First-principles data

* orthorhombic chromium monoarsenide (CrAs) (Pnma, #62): revPBE+D3 isotropic shear modulus 83.5 GPa, E_iso 199 GPa, Poisson's ratio (polycrystalline average) 0.190, c11 214 GPa, c12 80.7 GPa, c13 66.6 GPa
* alpha-germanium: B3LYP isotropic shear modulus 52.6 GPa, E_iso 123 GPa, Poisson's ratio (polycrystalline average) 0.166, c11 114 GPa, c12 34.6 GPa, c13 34.6 GPa; vs lab value: shear modulus 54.8 GPa, Young's modulus 137.1 GPa (diamond, single crystal, in the (111) plane), Poisson's ratio 0.278 (close to -s12/s11, cube-axis value), C11 128.9 GPa (cubic, single crystal), C12 48 GPa (diamond)
* orthorhombic BaV2O6·H2O (P212121, #19): MS2 isotropic shear modulus 17.1 GPa, E_iso 43.6 GPa, Poisson's ratio (polycrystalline average) 0.278, c11 61.0 GPa, c12 28.5 GPa, c13 22.3 GPa
* Bi12GeO20 (I23): r²SCAN+D3 isotropic shear modulus 36.1 GPa, E_iso 91.7 GPa, Poisson's ratio (polycrystalline average) 0.270, c11 137 GPa, c12 31.4 GPa, c13 31.4 GPa; vs lab value: shear modulus 34.95 GPa (cubic, single crystal, 295 K, Hill average of single-crystal constants, adiabatic, resonance), Young's modulus 82 GPa, Poisson's ratio 0.216 (cubic, single crystal, 295 K, Hill average of single-crystal constants, adiabatic, resonance), C11 128 GPa (point group 23, single crystal), C12 30.5 GPa (single crystal, constant electric field)
* trigonal lithium calcium aluminium fluoride (LiCaAlF6) (P-31c, #163): PBE+D3 isotropic shear modulus 37.1 GPa, E_iso 94.5 GPa, Poisson's ratio (polycrystalline average) 0.275, c11 118 GPa, c12 43.1 GPa, c13 50.6 GPa; vs lab value: Young's modulus 96 GPa (trigonal, 300 K)
* Be3Mn4Si3O12S (P-43n): vdW-DF3-opt2 isotropic shear modulus 42.3 GPa, E_iso 113 GPa, Poisson's ratio (polycrystalline average) 0.338, c11 159 GPa, c12 95.5 GPa, c13 95.5 GPa
* cubic ZnTm (Pm-3m, #221): r²SCANh isotropic shear modulus 44.1 GPa, E_iso 110 GPa, Poisson's ratio (polycrystalline average) 0.248, c11 110 GPa, c12 54.1 GPa, c13 54.1 GPa; vs lab value: shear modulus 38.1 GPa (single crystal, 300 K, Hill average of measured single-crystal elastic constants), Young's modulus 97 GPa (single crystal, 300 K, Hill average of measured single-crystal elastic constants), Poisson's ratio 0.27 (single crystal, 300 K, Hill average of measured single-crystal elastic constants), C11 103 GPa (300 K), C12 55.23 GPa (300 K)
* rhombohedral tetraboron carbide (R-3m, #166): revTPSS isotropic shear modulus 173 GPa, E_iso 414 GPa, Poisson's ratio (polycrystalline average) 0.201, c11 501 GPa, c12 122 GPa, c13 75.8 GPa; vs lab value: shear modulus 185 GPa (298 K), Young's modulus 440 GPa, Poisson's ratio 0.21 (298 K, approximate value)
* Be4Si2O7(OH)2 (Cmc21): optB88-vdW isotropic shear modulus 75.7 GPa, E_iso 169 GPa, Poisson's ratio (polycrystalline average) 0.116, c11 210 GPa, c12 9.4 GPa, c13 24.1 GPa
* CuCrO2 (R-3m): optB88-vdW isotropic shear modulus 53.0 GPa, E_iso 143 GPa, Poisson's ratio (polycrystalline average) 0.346, c11 199 GPa, c12 73.6 GPa, c13 138 GPa; vs lab value: C11 242 GPa (experimental value quoted from Aktas et al.)
* eskolaite (chromium sesquioxide): r2SCAN isotropic shear modulus 118 GPa, E_iso 303 GPa, Poisson's ratio (polycrystalline average) 0.284, c11 366 GPa, c12 151 GPa, c13 179 GPa; vs lab value: shear modulus 123.2 GPa (α-Al2O3 type (trigonal), single crystal, 293 K, Hill average, ultrasonic pulse), Young's modulus 283 GPa (bulk oxide), Poisson's ratio 0.276 (α-Al2O3 type (trigonal), single crystal, 293 K, Hill average, ultrasonic pulse), C11 374 GPa (eskolaite, 298 K), C12 148 GPa (eskolaite, 298 K), C13 175 GPa (eskolaite, 298 K)
* pyrochlore lanthanum zirconium oxide: revPBE+D3 isotropic shear modulus 84.4 GPa, E_iso 215 GPa, Poisson's ratio (polycrystalline average) 0.275, c11 266 GPa, c12 106 GPa, c13 106 GPa; vs lab value: shear modulus 94.2 GPa (pyrochlore, ceramic, 298 K, fully dense value, ultrasonic pulse-echo), Young's modulus 238.8 GPa (pyrochlore, ceramic, 298 K, fully dense value, ultrasonic pulse-echo), Poisson's ratio 0.28
* orthorhombic caesium tetrachloromercurate (Cs2HgCl4) (Pnma, #62): r2SCAN isotropic shear modulus 3.37 GPa, E_iso 9.11 GPa, Poisson's ratio (polycrystalline average) 0.352, c11 32.0 GPa, c12 7.5 GPa, c13 6.5 GPa
* α-hexaboron monoxide: LAK isotropic shear modulus 228 GPa, E_iso 516 GPa, Poisson's ratio (polycrystalline average) 0.133, c11 624 GPa, c12 114 GPa, c13 42.6 GPa; vs lab value: shear modulus 203 GPa (ceramic, 298 K, with <1% boron, extrapolated to zero porosity), Young's modulus 459 GPa (ceramic, 298 K, with <1% B2O3, extrapolated to zero porosity)
* rutile MnF2 (P42/mnm): r²SCANh isotropic shear modulus 30.5 GPa, E_iso 82.9 GPa, Poisson's ratio (polycrystalline average) 0.360, c11 111 GPa, c12 90.6 GPa, c13 80.4 GPa; vs lab value: shear modulus 31.65 GPa (rutile, 300 K, Hill average of single-crystal constants, pulse ultrasonic), Poisson's ratio 0.346 (rutile, 298 K, Hill average from single-crystal elastic constants, ultrasonic pulse), C11 105 GPa (single crystal, 200 K, ultrasonic velocity), C12 81.6 GPa (rutile, single crystal, ultrasonic light diffraction), C13 70.9 GPa (295 K, average of earlier room-temperature measurements)
* smithsonite (zinc(II) carbonate): r²SCAN+rVV10 isotropic shear modulus 60.7 GPa, E_iso 159 GPa, Poisson's ratio (polycrystalline average) 0.313, c11 278 GPa, c12 123 GPa, c13 89.1 GPa
* cubic Sn3Ce (Pm-3m, #221): BLYP isotropic shear modulus 20.1 GPa, E_iso 52.4 GPa, Poisson's ratio (polycrystalline average) 0.305, c11 64.3 GPa, c12 34.9 GPa, c13 34.9 GPa; vs lab value: Young's modulus 69 GPa (nanoindentation), C11 81 GPa
* cubic scandium(III) fluoride (ScF3) (Pm-3m, #221): BLYP isotropic shear modulus 40.7 GPa, E_iso 106 GPa, Poisson's ratio (polycrystalline average) 0.298, c11 225 GPa, c12 17.6 GPa, c13 17.6 GPa
* alpha-hafnium metal: HSE06+D3 isotropic shear modulus 76.8 GPa, E_iso 189 GPa, Poisson's ratio (polycrystalline average) 0.232, c11 218 GPa, c12 70.7 GPa, c13 63.9 GPa; vs lab value: shear modulus 56 GPa (hcp), Young's modulus 140 GPa (hcp, 293 K), Poisson's ratio 0.3 (hcp), C11 181.1 GPa (single crystal, 300 K), C12 77.2 GPa (hcp, single crystal, 298 K, contains 4.1 mass% Zr), C13 66 GPa (experimental value quoted from Landolt-Börnstein)
* Gd3Ga5O12 (Ia-3d): PBE+D3 isotropic shear modulus 78.6 GPa, E_iso 202 GPa, Poisson's ratio (polycrystalline average) 0.288, c11 258 GPa, c12 109 GPa, c13 109 GPa; vs lab value: shear modulus 88.25 GPa (garnet, single crystal, 298 K, Hill average of single-crystal constants, adiabatic, ultrasonic pulse), Young's modulus 226.2 GPa (garnet, 298 K, Hill average of single-crystal stiffnesses), Poisson's ratio 0.282 (garnet, single crystal, 293 K, Hill average of single-crystal constants, adiabatic, ultrasonic pulse), C11 285.9 GPa (garnet, single crystal, 293 K, sample labelled [110]), C12 116.01 GPa (garnet, single crystal, 293 K)
* rock-salt strontium monoselenide: r²SCAN+D4 isotropic shear modulus 30.5 GPa, E_iso 74.9 GPa, Poisson's ratio (polycrystalline average) 0.227, c11 107 GPa, c12 15.2 GPa, c13 15.2 GPa
* chalcopyrite ZnSnAs2 (I-42d): r2SCAN isotropic shear modulus 35.4 GPa, E_iso 89.4 GPa, Poisson's ratio (polycrystalline average) 0.261, c11 93.1 GPa, c12 46.5 GPa, c13 46.7 GPa; vs lab value: Young's modulus 98 GPa
* beta-lithium metagallate: vdW-DF3-opt2 isotropic shear modulus 47.3 GPa, E_iso 121 GPa, Poisson's ratio (polycrystalline average) 0.279, c11 171 GPa, c12 70.5 GPa, c13 53.7 GPa
* rock-salt sodium fluoride (Fm-3m, #225): BEEF-vdW isotropic shear modulus 31.7 GPa, E_iso 76.7 GPa, Poisson's ratio (polycrystalline average) 0.209, c11 89.9 GPa, c12 21.0 GPa, c13 21.0 GPa; vs lab value: shear modulus 30.7 GPa, Young's modulus 79.01 GPa (single crystal), Poisson's ratio 0.24 (cubic, 293 K, polycrystal average from single-crystal data), C11 97 GPa (NaCl type, single crystal, 300 K), C12 23.8 GPa (NaCl type, single crystal, 300 K, adiabatic)
* tongbaite (trichromium dicarbide): revTPSS isotropic shear modulus 191 GPa, E_iso 483 GPa, Poisson's ratio (polycrystalline average) 0.267, c11 527 GPa, c12 238 GPa, c13 244 GPa; vs lab value: shear modulus 182 GPa (polycrystal, ultrasonic interferometry), Young's modulus 373 GPa (orthorhombic, ceramic), Poisson's ratio 0.28
* C15 CaAl2 (Fd-3m): r²SCAN+rVV10 isotropic shear modulus 46.3 GPa, E_iso 111 GPa, Poisson's ratio (polycrystalline average) 0.200, c11 125 GPa, c12 30.0 GPa, c13 30.0 GPa; vs lab value: Young's modulus 85.5 GPa (nanoindentation), C11 97 GPa
* RTP (RTP): r²SCANh isotropic shear modulus 56.8 GPa, E_iso 141 GPa, Poisson's ratio (polycrystalline average) 0.245, c11 171 GPa, c12 46.5 GPa, c13 51.2 GPa
* rhodochrosite (manganous carbonate): optB86b-vdW isotropic shear modulus 45.4 GPa, E_iso 119 GPa, Poisson's ratio (polycrystalline average) 0.312, c11 208 GPa, c12 88.2 GPa, c13 70.8 GPa; vs lab value: C11 224 GPa (Brillouin scattering), C12 93 GPa (Brillouin scattering), C13 76 GPa (Brillouin scattering)
* spessartine (Al2Mn3Si3O12): r²SCAN+D4 isotropic shear modulus 95.4 GPa, E_iso 244 GPa, Poisson's ratio (polycrystalline average) 0.277, c11 314 GPa, c12 116 GPa, c13 116 GPa; vs lab value: shear modulus 93.35 GPa (garnet, 298 K, Hill average from single-crystal constants, resonance), Poisson's ratio 0.274 (garnet, 298 K, Hill average from single-crystal constants, resonance), C11 310 GPa (295 K, Brillouin scattering), C12 113.5 GPa (spessartite, garnet, single crystal, 298 K, 95 mol% spessartite)
* ferroelectric lithium metaniobate: revPBE isotropic shear modulus 45.4 GPa, E_iso 117 GPa, Poisson's ratio (polycrystalline average) 0.285, c11 164 GPa, c12 50.9 GPa, c13 47.9 GPa; vs lab value: shear modulus 68 GPa, Young's modulus 170 GPa, Poisson's ratio 0.258 (trigonal, single crystal, 293 K, Hill average of single-crystal constants, adiabatic, resonance), C11 203 GPa (single crystal), C12 53 GPa (single crystal), C13 75 GPa (trigonal, single crystal, 293 K, ultrasonic)
* cubic cobalt triantimonide (CoSb3) (Im-3, #204): r²SCANh isotropic shear modulus 70.0 GPa, E_iso 168 GPa, Poisson's ratio (polycrystalline average) 0.203, c11 209 GPa, c12 37.5 GPa, c13 37.5 GPa; vs lab value: shear modulus 57 GPa (skutterudite, 298 K, 95% dense), Young's modulus 136 GPa (skutterudite, 298 K, 99% dense), Poisson's ratio 0.22
* titanium aluminium carbide 312 MAX phase: HSE06+D3 isotropic shear modulus 164 GPa, E_iso 383 GPa, Poisson's ratio (polycrystalline average) 0.171, c11 437 GPa, c12 87.7 GPa, c13 83.3 GPa; vs lab value: shear modulus 124 GPa, Young's modulus 300 GPa (312 MAX phase), Poisson's ratio 0.2